DFT results

compound; symmetry; theory; remark; result; expt.
Y3ScO; Pm-3m; r2SCAN+rVV10; -; "maximum local magnetic moment 0.82 μB; μ0M 0.00 T; magnitude of the spin polarisation P at the Fermi energy 0.00 %; energy of the lowest non-ferromagnetic order relative to the ferromagnetic state -57 meV per magnetic atom"; -
cubic Laves phase Rh₂Sr; -; DFT (r2SCAN); -; "maximum local magnetic moment 0.29 μB; μ0M 0.11 T; magnitude of the spin polarisation P at the Fermi energy 35 %; energy of the lowest non-ferromagnetic order relative to the ferromagnetic state 9 meV per magnetic atom"; -
rhombohedral NiHg₂TeO₆; R3̄, #148; hybrid DFT (HSE06); -; "maximum local magnetic moment 1.75 μB; μ0M 0.00 T; energy of the lowest non-ferromagnetic order relative to the ferromagnetic state -5 meV per magnetic atom"; -
tetragonal In₁₅ZrAs₁₆; I4̄2m, #121; r2SCAN+rVV10; the magnetic order is undecided; "maximum local magnetic moment 0.39 μB; μ0M 0.01 T; magnitude of the spin polarisation P at the Fermi energy 86 %; energy of the lowest non-ferromagnetic order relative to the ferromagnetic state 0.0 meV per magnetic atom"; -
GaMn₂C MAX phase; -; r2SCAN+rVV10; -; "maximum local magnetic moment 2.36 μB; μ0M 0.00 T; magnitude of the spin polarisation P at the Fermi energy 0.00 %; energy of the lowest non-ferromagnetic order relative to the ferromagnetic state -21 meV per magnetic atom"; GaMn2C (P63/mmc): ordered moment 1.51 μB (film, 150 nm, for Mn, 300 K, neutron diffraction)
rhombohedral GaNi₂SbO₆; R3, #146; DFT (r2SCAN); -; "maximum local magnetic moment 1.62 μB; μ0M 0.00 T; energy of the lowest non-ferromagnetic order relative to the ferromagnetic state -17 meV per magnetic atom"; -
monoclinic PtSc₄Te; P2₁/m, #11; DFT (r2SCAN); the magnetic order is undecided; "maximum local magnetic moment 0.13 μB; μ0M 0.04 T; magnitude of the spin polarisation P at the Fermi energy 1 %; energy of the lowest non-ferromagnetic order relative to the ferromagnetic state 2 meV per magnetic atom"; -
orthorhombic CrVO4; Cmcm; DFT (r2SCAN); -; "maximum local magnetic moment 2.34 μB; μ0M 0.00 T; energy of the lowest non-ferromagnetic order relative to the ferromagnetic state -16 meV per magnetic atom"; ordered moment 2.1 μB (for Cr, 4.2 K)
tetragonal IrFe₅Si₂; P4̄m2, #115; OFR2; -; "maximum local magnetic moment 2.68 μB; μ0M 1.25 T; magnitude of the spin polarisation P at the Fermi energy 18 %; energy of the lowest non-ferromagnetic order relative to the ferromagnetic state 56 meV per magnetic atom"; -
tetragonal Ti₂ON; P4/mmm, #123; DFT (r2SCAN); the magnetic order is undecided; "maximum local magnetic moment 0.34 μB; μ0M 0.00 T; magnitude of the spin polarisation P at the Fermi energy 0.00 %; energy of the lowest non-ferromagnetic order relative to the ferromagnetic state -2.3 meV per magnetic atom"; -
rhombohedral CoFe₆Ge; R3̄m, #166; DFT (r2SCAN); -; "maximum local magnetic moment 2.86 μB; μ0M 2.12 T; magnitude of the spin polarisation P at the Fermi energy 21 %; energy of the lowest non-ferromagnetic order relative to the ferromagnetic state 161 meV per magnetic atom"; -
orthorhombic MnCeSi₂; Cmcm, #63; DFT (r2SCAN); -; "maximum local magnetic moment 3.41 μB; μ0M 0.00 T; magnitude of the spin polarisation P at the Fermi energy 0.00 %; energy of the lowest non-ferromagnetic order relative to the ferromagnetic state -71 meV per magnetic atom"; ordered moment 2.24 μB (TbFeSi2 type, for Mn, neutron diffraction), net moment 0.5 μB/atom (extrapolated to infinite field, at 4.2 K, by magnetic measurements, on a polycrystal)